Formula; Symmetry; Case; Theory; Remark; Highest Γ-point phonon frequency [cm⁻¹]; observed
MgGeO3; R32; constrained to the MgSnO3 lattice; MACE-MPA-0+D3(BJ) (machine-learned potential); without LO-TO splitting; 592; unstrained MgGeO3 (R-3): highest zone-centre phonon = 722 cm⁻¹ (powder, Raman and infrared spectroscopy)
ordered SrZr0.5Ti0.5O3; P4/mmm; -; rigid-ion Morse (force field); without LO-TO splitting; 942; -